DFT results

With a learned potential, on a structure that the potential relaxed and DFT didn't, we obtain for Pt3ZnGa2Si2 (R-3m) a volume after relaxation with a machine-learning interatomic potential instead of DFT of 15.86 A^3/atom, a formation energy from a machine-learning potential on its own relaxed structure without DFT relaxation of -0.528 eV/atom and a machine-learned force field energy above the hull of competing phases (MLFF-optimised geometry, not optimised by DFT) of 64 meV atom⁻¹. With a learned potential, on a structure that the potential relaxed and DFT didn't, we obtain for YTe3 (P21) a volume after relaxation with a machine-learning interatomic potential instead of DFT of 33.42 A^3/atom, a formation energy from a machine-learning potential on its own relaxed structure without DFT relaxation of -0.931 eV/atom and a machine-learned force field energy above the hull of competing phases (MLFF-optimised geometry, not optimised by DFT) of 160 meV atom⁻¹. Calculations on Sc4Ge2N3 (R-3m) with a learned potential, on a structure that the potential relaxed and DFT didn't yield a volume after relaxation with a machine-learning interatomic potential instead of DFT of 13.87 A^3/atom, a formation energy from a machine-learning potential on its own relaxed structure without DFT relaxation of -1.514 eV/atom and a machine-learned force field energy above the hull of competing phases (MLFF-optimised geometry, not optimised by DFT) of 91 meV atom⁻¹. With a learned potential, on a structure that the potential relaxed and DFT didn't, we obtain for ScTa2N2 (Immm) a volume after relaxation with a machine-learning interatomic potential instead of DFT of 12.74 A^3/atom, a formation energy from a machine-learning potential on its own relaxed structure without DFT relaxation of -1.220 eV/atom and a machine-learned force field energy above the hull of competing phases (MLFF-optimised geometry, not optimised by DFT) of 233 meV atom⁻¹. With a learned potential, on a structure that the potential relaxed and DFT didn't, we obtain for Ba3TaF11 (Cmc2_1) a volume after relaxation with a machine-learning interatomic potential instead of DFT of 15.22 A^3/atom, a formation energy from a machine-learning potential on its own relaxed structure without DFT relaxation of -3.918 eV/atom and a machine-learned force field energy above the hull of competing phases (MLFF-optimised geometry, not optimised by DFT) of 24 meV atom⁻¹. With a learned potential, on a structure that the potential relaxed and DFT didn't, we obtain for Gd2IrTe (P21/m) a volume after relaxation with a machine-learning interatomic potential instead of DFT of 25.41 A^3/atom, a formation energy from a machine-learning potential on its own relaxed structure without DFT relaxation of -1.190 eV/atom and a machine-learned force field energy above the hull of competing phases (MLFF-optimised geometry, not optimised by DFT) of 5 meV atom⁻¹. Calculations on Ba15GdCdSc15O40 (P1) with a learned potential, on a structure that the potential relaxed and DFT didn't yield a volume after relaxation with a machine-learning interatomic potential instead of DFT of 15.39 A^3/atom, a formation energy from a machine-learning potential on its own relaxed structure without DFT relaxation of -3.455 eV/atom and a machine-learned force field energy above the hull of competing phases (MLFF-optimised geometry, not optimised by DFT) of 46 meV atom⁻¹. Calculations on NaPb4O8 (F-43m) with a learned potential, on a structure that the potential relaxed and DFT didn't yield a volume after relaxation with a machine-learning interatomic potential instead of DFT of 16.32 A^3/atom, a formation energy from a machine-learning potential on its own relaxed structure without DFT relaxation of -0.951 eV/atom and a machine-learned force field energy above the hull of competing phases (MLFF-optimised geometry, not optimised by DFT) of 138 meV atom⁻¹. Calculations on ZrH2CO5 (P-1) with a learned potential, on a structure that the potential relaxed and DFT didn't yield a volume after relaxation with a machine-learning interatomic potential instead of DFT of 8.38 A^3/atom, a formation energy from a machine-learning potential on its own relaxed structure without DFT relaxation of -2.062 eV/atom and a machine-learned force field energy above the hull of competing phases (MLFF-optimised geometry, not optimised by DFT) of 72 meV atom⁻¹. Calculations on Ca2AlN (Cmcm) with a learned potential, on a structure that the potential relaxed and DFT didn't yield a volume after relaxation with a machine-learning interatomic potential instead of DFT of 20.89 A^3/atom, a formation energy from a machine-learning potential on its own relaxed structure without DFT relaxation of -0.591 eV/atom and a machine-learned force field energy above the hull of competing phases (MLFF-optimised geometry, not optimised by DFT) of 224 meV atom⁻¹. Calculations on Ba2Nd2Tl2H (I-4) with a learned potential, on a structure that the potential relaxed and DFT didn't yield a volume after relaxation with a machine-learning interatomic potential instead of DFT of 31.67 A^3/atom, a formation energy from a machine-learning potential on its own relaxed structure without DFT relaxation of -0.428 eV/atom and a machine-learned force field energy above the hull of competing phases (MLFF-optimised geometry, not optimised by DFT) of 73 meV atom⁻¹. Calculations on Ti3Ta2Mo2PtB8 (Pmmm) with a learned potential, on a structure that the potential relaxed and DFT didn't yield a volume after relaxation with a machine-learning interatomic potential instead of DFT of 10.42 A^3/atom, a formation energy from a machine-learning potential on its own relaxed structure without DFT relaxation of -0.837 eV/atom and a machine-learned force field energy above the hull of competing phases (MLFF-optimised geometry, not optimised by DFT) of 36 meV atom⁻¹. With a learned potential, on a structure that the potential relaxed and DFT didn't, we obtain for Zr2MnGe2 (P4/mbm) a volume after relaxation with a machine-learning interatomic potential instead of DFT of 17.65 A^3/atom, a formation energy from a machine-learning potential on its own relaxed structure without DFT relaxation of -0.677 eV/atom and a machine-learned force field energy above the hull of competing phases (MLFF-optimised geometry, not optimised by DFT) of 60 meV atom⁻¹. With a learned potential, on a structure that the potential relaxed and DFT didn't, we obtain for Na2Mg2OSe2 (I4/mmm) a volume after relaxation with a machine-learning interatomic potential instead of DFT of 17.74 A^3/atom, a formation energy from a machine-learning potential on its own relaxed structure without DFT relaxation of -1.821 eV/atom and a machine-learned force field energy above the hull of competing phases (MLFF-optimised geometry, not optimised by DFT) of 56 meV atom⁻¹. Calculations on GeB2O4 (P2_1) with a learned potential, on a structure that the potential relaxed and DFT didn't yield a volume after relaxation with a machine-learning interatomic potential instead of DFT of 9.26 A^3/atom, a formation energy from a machine-learning potential on its own relaxed structure without DFT relaxation of -2.148 eV/atom and a machine-learned force field energy above the hull of competing phases (MLFF-optimised geometry, not optimised by DFT) of 201 meV atom⁻¹. Calculations on CaMgC3 (P2_13) with a learned potential, on a structure that the potential relaxed and DFT didn't yield a volume after relaxation with a machine-learning interatomic potential instead of DFT of 14.49 A^3/atom, a formation energy from a machine-learning potential on its own relaxed structure without DFT relaxation of -0.022 eV/atom and a machine-learned force field energy above the hull of competing phases (MLFF-optimised geometry, not optimised by DFT) of 97 meV atom⁻¹. Calculations on CaGeB2O6 (C2/c) with a learned potential, on a structure that the potential relaxed and DFT didn't yield a volume after relaxation with a machine-learning interatomic potential instead of DFT of 8.55 A^3/atom, a formation energy from a machine-learning potential on its own relaxed structure without DFT relaxation of -2.652 eV/atom and a machine-learned force field energy above the hull of competing phases (MLFF-optimised geometry, not optimised by DFT) of 104 meV atom⁻¹. Calculations on Mg2Pd2Sn (P4/mbm) with a learned potential, on a structure that the potential relaxed and DFT didn't yield a volume after relaxation with a machine-learning interatomic potential instead of DFT of 17.49 A^3/atom, a formation energy from a machine-learning potential on its own relaxed structure without DFT relaxation of -0.610 eV/atom and a machine-learned force field energy above the hull of competing phases (MLFF-optimised geometry, not optimised by DFT) of 57 meV atom⁻¹. Calculations on NaNiF5 (C2/c) with a learned potential, on a structure that the potential relaxed and DFT didn't yield a volume after relaxation with a machine-learning interatomic potential instead of DFT of 12.37 A^3/atom, a formation energy from a machine-learning potential on its own relaxed structure without DFT relaxation of -1.873 eV/atom and a machine-learned force field energy above the hull of competing phases (MLFF-optimised geometry, not optimised by DFT) of 85 meV atom⁻¹. Calculations on Zr2Ti2N3 (P3_121) with a learned potential, on a structure that the potential relaxed and DFT didn't yield a volume after relaxation with a machine-learning interatomic potential instead of DFT of 12.27 A^3/atom, a formation energy from a machine-learning potential on its own relaxed structure without DFT relaxation of -1.613 eV/atom and a machine-learned force field energy above the hull of competing phases (MLFF-optimised geometry, not optimised by DFT) of 68 meV atom⁻¹. With a learned potential, on a structure that the potential relaxed and DFT didn't, we obtain for Y2Zr7P10 (C2/m) a volume after relaxation with a machine-learning interatomic potential instead of DFT of 19.71 A^3/atom, a formation energy from a machine-learning potential on its own relaxed structure without DFT relaxation of -1.449 eV/atom and a machine-learned force field energy above the hull of competing phases (MLFF-optimised geometry, not optimised by DFT) of 78 meV atom⁻¹. Calculations on CdSe3I2 (P-1) with a learned potential, on a structure that the potential relaxed and DFT didn't yield a volume after relaxation with a machine-learning interatomic potential instead of DFT of 33.23 A^3/atom, a formation energy from a machine-learning potential on its own relaxed structure without DFT relaxation of -0.317 eV/atom and a machine-learned force field energy above the hull of competing phases (MLFF-optimised geometry, not optimised by DFT) of 36 meV atom⁻¹. Calculations on Sr5Ga2IF (I4/mcm) with a learned potential, on a structure that the potential relaxed and DFT didn't yield a volume after relaxation with a machine-learning interatomic potential instead of DFT of 31.93 A^3/atom, a formation energy from a machine-learning potential on its own relaxed structure without DFT relaxation of -1.181 eV/atom and a machine-learned force field energy above the hull of competing phases (MLFF-optimised geometry, not optimised by DFT) of 75 meV atom⁻¹. With a learned potential, on a structure that the potential relaxed and DFT didn't, we obtain for CaLaGe3 (Cmcm) a volume after relaxation with a machine-learning interatomic potential instead of DFT of 24.85 A^3/atom, a formation energy from a machine-learning potential on its own relaxed structure without DFT relaxation of -0.572 eV/atom and a machine-learned force field energy above the hull of competing phases (MLFF-optimised geometry, not optimised by DFT) of 152 meV atom⁻¹. With a learned potential, on a structure that the potential relaxed and DFT didn't, we obtain for La4AlN3 (I4mm) a volume after relaxation with a machine-learning interatomic potential instead of DFT of 20.48 A^3/atom, a formation energy from a machine-learning potential on its own relaxed structure without DFT relaxation of -1.183 eV/atom and a machine-learned force field energy above the hull of competing phases (MLFF-optimised geometry, not optimised by DFT) of 22 meV atom⁻¹. With a learned potential, on a structure that the potential relaxed and DFT didn't, we obtain for Ba5PtCuAl18 (I-4) a volume after relaxation with a machine-learning interatomic potential instead of DFT of 22.50 A^3/atom, a formation energy from a machine-learning potential on its own relaxed structure without DFT relaxation of -0.341 eV/atom and a machine-learned force field energy above the hull of competing phases (MLFF-optimised geometry, not optimised by DFT) of 46 meV atom⁻¹. Calculations on Re4Zn24B (P4mm) with a learned potential, on a structure that the potential relaxed and DFT didn't yield a volume after relaxation with a machine-learning interatomic potential instead of DFT of 15.03 A^3/atom, a formation energy from a machine-learning potential on its own relaxed structure without DFT relaxation of 0.028 eV/atom and a machine-learned force field energy above the hull of competing phases (MLFF-optimised geometry, not optimised by DFT) of 102 meV atom⁻¹. Calculations on BaTi8Tc6Pd4 (P4/mmm) with a learned potential, on a structure that the potential relaxed and DFT didn't yield a volume after relaxation with a machine-learning interatomic potential instead of DFT of 17.20 A^3/atom, a formation energy from a machine-learning potential on its own relaxed structure without DFT relaxation of -0.473 eV/atom and a machine-learned force field energy above the hull of competing phases (MLFF-optimised geometry, not optimised by DFT) of 107 meV atom⁻¹. Calculations on Ti2NbHg2N2 (P-3m1) with a learned potential, on a structure that the potential relaxed and DFT didn't yield a volume after relaxation with a machine-learning interatomic potential instead of DFT of 14.29 A^3/atom, a formation energy from a machine-learning potential on its own relaxed structure without DFT relaxation of -0.989 eV/atom and a machine-learned force field energy above the hull of competing phases (MLFF-optimised geometry, not optimised by DFT) of 60 meV atom⁻¹. Calculations on Ca2Ni3Rh3Ga4 (P6/mmm) with a learned potential, on a structure that the potential relaxed and DFT didn't yield a volume after relaxation with a machine-learning interatomic potential instead of DFT of 16.15 A^3/atom, a formation energy from a machine-learning potential on its own relaxed structure without DFT relaxation of -0.550 eV/atom and a machine-learned force field energy above the hull of competing phases (MLFF-optimised geometry, not optimised by DFT) of 34 meV atom⁻¹. Calculations on KYTi2O6 (P4/mmm) with a learned potential, on a structure that the potential relaxed and DFT didn't yield a volume after relaxation with a machine-learning interatomic potential instead of DFT of 14.40 A^3/atom, a formation energy from a machine-learning potential on its own relaxed structure without DFT relaxation of -3.314 eV/atom and a machine-learned force field energy above the hull of competing phases (MLFF-optimised geometry, not optimised by DFT) of 17 meV atom⁻¹. Experimentally, ScF3 (Pm-3m) has a volume of 16.15 Å³/atom (300 K, diffraction) and a formation enthalpy of -1611.7 kJ/mol (298.15 K). Calculations on ScF3 (scandium fluoride) (Pm-3m) with a learned potential, on a structure that the potential relaxed and DFT didn't yield a volume after relaxation with a machine-learning interatomic potential instead of DFT of 16.21 A^3/atom, a formation energy from a machine-learning potential on its own relaxed structure without DFT relaxation of -4.272 eV/atom and a machine-learned force field energy above the hull of competing phases (MLFF-optimised geometry, not optimised by DFT) of -4241 meV atom⁻¹.